Simulation summary

1. Co2Fe [I4/mmm, tetragonal]: DFT-r2SCAN formation energy -0.14 eV/atom
2. Li4O6TiZr [C2, monoclinic], gap: G0W0, wavelength: 589, thickness: 500: an independent-particle absorption spectrum (r²SCAN, shifted to G0W0's gap) calculated height of the onset of absorption above the band gap 0.39 eV, refractive index at 589 nm 2.00, birefringence at 589 nm 0.083
3. AlCu2GaSe4 [Pc, monoclinic]: DFT-HSE06 calculated least direct gap 1.69 eV
4. Lu4CoMnO8 [P2/m]: r²SCAN+U formation energy -3.14 eV/atom
5. ScVN2 [P63/mmc]: DFT-HSE06 calculated least direct gap 0.58 eV
6. CuCrO4 (copper(II) chromate) [Cmcm, orthorhombic]: DFT-r2SCAN density 4.28 g/cm³, cohesive energy 4.56 eV/atom
7. As2Ce2Pt [P6_3/mmc, hexagonal]: DFT-r2SCAN formation energy -1.53 eV/atom
8. Mg4Ni3O5(OH)2F2 [P3m1]: r²SCAN+U largest atomic moment 1.68 μB, magnetisation 0.00 T
9. P2H4 (diphosphane) [P2_1/c, monoclinic]: DFT-HSE06 calculated least direct gap 4.23 eV
10. BaBeHP [P3m1, trigonal]: diffusion Monte Carlo on cohesion (with LDA's fixed nodes) cohesive energy by diffusion Monte Carlo 3.53 eV per atom
11. F13K2Ti4 [Fmmm, orthorhombic]: r²SCAN+U volume 13.9 Å³/atom
12. NaTlCl2 [R-3m]: DD-RSH-CAM with spin-orbit coupling calculated band gap 4.90 eV
13. iron vanadate-II: DFT-r2SCAN formation energy -2.15 eV/atom [experiment: FeVO4 (P-1): formation enthalpy = -277.72 kcal/mol, or -2.0072 eV/atom (298 K)]
14. InNbRh2 [Fm-3m, cubic]: DFT-r2SCAN largest atomic moment 0.40 μB, magnetisation 0.20 T, size of the spin polarisation at Fermi level 10 %, lead of parallel spins over the best other order 5.9 meV per magnetic atom
15. Br2CSc2 [P-3m1, trigonal]: r²SCAN+rVV10 volume 19.9 Å³/atom
16. AlKTe2 [I-42d, tetragonal]: an optimally tuned hybrid (PBE-based, with a spin-orbit correction) calculated excess of the least direct gap over the band gap, by the optimally tuned hybrid 0.00 eV
17. Ba3C6Mg2O16 [C2, monoclinic]: PBE0 formation energy -2.14 eV/atom
18. SbI3 [R-3]: DFT-PBE volume 49.3 Å³/atom [experiment: volume = 42.20 Å³/atom (diffraction)]
19. Rb2Ti2O5 (rubidium dititanate) [C2/m, monoclinic]: DFT-HSE06 calculated least direct gap 5.14 eV
20. TiP (titanium phosphide) [P6_3/mmc, hexagonal]: DFT-r2SCAN bulk modulus 146 GPa
21. As2BaNiRu [P4/nmm, tetragonal]: DFT-r2SCAN density 7.12 g/cm³, energy above competing phases 6 meV/atom, cohesive energy 4.52 eV/atom, states at Fermi level 0.65 per eV per atom
22. SrTcRhSi2 [P4/nmm]: DFT-r2SCAN shear modulus 63 GPa, Young's modulus 152 GPa
23. B32 CdLi: DFT-r2SCAN formation energy -0.26 eV/atom
24. Be3CuNa2P3 [Cmcm, orthorhombic]: r²SCAN+rVV10 magnetic moment 0.00 μB/atom